DFT results

formula; space group; system; functional; remark; result; measured
TiSiO4; I-4m2; -; rigid-ion Morse (force field); -; softest optical mode frequency at q = 0 (negative if unstable) 249.5 cm^-1; -
TlCdInCl₆; P312, #149; -; PBEsol; -; "softest optical mode frequency at q = 0 (negative if unstable) 33.17 cm^-1; average electronic part of the relative permittivity 3.454; long-wavelength refractive index n∞ averaged over polarisation directions 1.858; Δn (ne − no) -0.034"; -
V₄N; Cmmm, #65; -; PBEsol; doubtful: it relaxed to a cell whose proportions differ from the given one's by over 8%; "softest optical mode frequency at q = 0 (negative if unstable) 134.7 cm^-1; EPC constant λ 0.260; average distance an electron travels between collisions at 300 K 8.438 nm"; -
HfMoGe4; C2/m; -; PBEsol; -; softest optical mode frequency at q = 0 (negative if unstable) 127.3 cm^-1; -
Ca₃Ag₂Zn₂P₄; P3̄m1, #164; -; PBEsol; -; softest optical mode frequency at q = 0 (negative if unstable) 55.61 cm^-1; -
skutterudite iridium triantimonide; -; -1.6% (111) biaxial strain; r2SCAN; -; "softest optical mode frequency at q = 0 (negative if unstable) 85.08 cm^-1; lattice thermal conductivity (κxx + κyy + κzz)/3 at 300 K 19.16 W m⁻¹ K⁻¹; lattice thermal conductivity perpendicular to the c axis at 300 K 19.33 W m⁻¹ K⁻¹; lattice thermal conductivity in the c direction at 300 K 18.83 W m⁻¹ K⁻¹; Tr(κL)/3 at 300 K with zero isotopic mass variance 19.36 W m⁻¹ K⁻¹"; "unstrained IrSb3 (Im-3): thermal conductivity = 16 W/(m K) (300 K); unstrained IrSb3 (skutterudite, Im-3): thermal conductivity = 9 W/(m K) (300 K)"
Zn2Ga3AlO8; R-3m; +3% biaxial strain in the (0001) plane; r2SCAN; -; "softest optical mode frequency at q = 0 (negative if unstable) 139.6 cm^-1; average electronic part of the relative permittivity 3.775; long-wavelength refractive index n∞ averaged over polarisation directions 1.943; Δn (ne − no) -0.053"; -
LaCu₂InO₄; P3̄m1, #164; -; PBEsol; -; softest optical mode frequency at q = 0 (negative if unstable) 29.53 cm^-1; -
Ba₂HfO₄; Pbam, #55; -; PBEsol; -; "softest optical mode frequency at q = 0 (negative if unstable) 20.90 cm^-1; average electronic part of the relative permittivity 4.447; long-wavelength refractive index n∞ averaged over polarisation directions 2.109"; -
Cu3Sn; P63/mmc; -; HISS; -; softest optical mode frequency at q = 0 (negative if unstable) 90.38 cm^-1; -
LaAlSn; P6̄m2, #187; -; PBEsol; -; softest optical mode frequency at q = 0 (negative if unstable) -44.28 cm^-1; -
Hf₂ZrTi₃N₆; C2/m, #12; at 6 GPa; PBEsol; -; softest optical mode frequency at q = 0 (negative if unstable) 109.7 cm^-1; -
In₂GaAl₂P₅; R3m, #160; -; GFN1-xTB (tight binding); -; softest optical mode frequency at q = 0 (negative if unstable) 37.81 cm^-1; -
GaAl4BAs6; Cm; -; r2SCAN; -; softest optical mode frequency at q = 0 (negative if unstable) 65.77 cm^-1; -
WPt2; Immm; at 8 GPa; HSE06; -; softest optical mode frequency at q = 0 (negative if unstable) 119.9 cm^-1; -
W2N; P63/mmc; -; PBEsol; -; softest optical mode frequency at q = 0 (negative if unstable) 44.19 cm^-1; -
InLaAg₂; Fm3̄m, #225; -; WC; -; softest optical mode frequency at q = 0 (negative if unstable) 83.98 cm^-1; -
Mg₂Sn₂P₃As; C2, #5; -; SOGGA; -; softest optical mode frequency at q = 0 (negative if unstable) 69.23 cm^-1; -
WMoC₂; Pmm2, #25; -; r2SCAN; -; softest optical mode frequency at q = 0 (negative if unstable) 197.2 cm^-1; -
SrPbS2O8; P-3m1; on the lattice of SrCaS2O8; MACE-MPA-0 (machine-learned potential); -; softest optical mode frequency at q = 0 (negative if unstable) -78.33 cm^-1; -
aluminum antimonide; P6₃/mmc, #194; -2% (0001) biaxial strain; HSE06; -; softest optical mode frequency at q = 0 (negative if unstable) 102.8 cm^-1; -
CaCdO₂; P3₁21, #152; -; r2SCAN; -; "softest optical mode frequency at q = 0 (negative if unstable) 41.99 cm^-1; average electronic part of the relative permittivity 3.963; long-wavelength refractive index n∞ averaged over polarisation directions 1.991; Δn (ne − no) 0.003"; -
Pr₂Fe₃CuB₄; C222, #21; -; PET-OMat-S (machine-learned potential); -; softest optical mode frequency at q = 0 (negative if unstable) 104.9 cm^-1; -
ZrV₂C₂; Immm, #71; -; HSE06; -; softest optical mode frequency at q = 0 (negative if unstable) 190.0 cm^-1; -